crystal, space group, case, measured, functional, remark, result
InSeO3H, P-1, -, -, PBEsol, -, electron band mass 0.63 m0
Ba3Y4O9, R3, -, "band gap = 5.59 eV (powder, diffuse reflectance)", PBEsol, -, calculated bandgap 3.43 eV
CoCr8, I4/mmm, +4.5% biaxial strain in the (001) plane, -, r²SCAN, doubtful, magnetization M 0.39 Bohr magnetons per atom
Mo5V4Al, P4/mmm, -, -, PBEsol, -, mean atomic volume 14.2 Å³ per atom
Zn6Fe, Fm-3m, +3% biaxial strain in the (111) plane, -, LDA, -, calculated bandgap 0.00 eV
Mn2GeCl6, C2/m, spins up-down-up-down, -, CAM-B3LYP, -, magnetization M 0.00 Bohr magnetons per atom
ReV2S6, Cm, +0.75% uniaxial strain along [010], -, HSE06+D3(BJ), -, calculated bandgap 0.00 eV
WMn4, I4/m, -, -, r²SCAN, -, magnetization M 1.16 Bohr magnetons per atom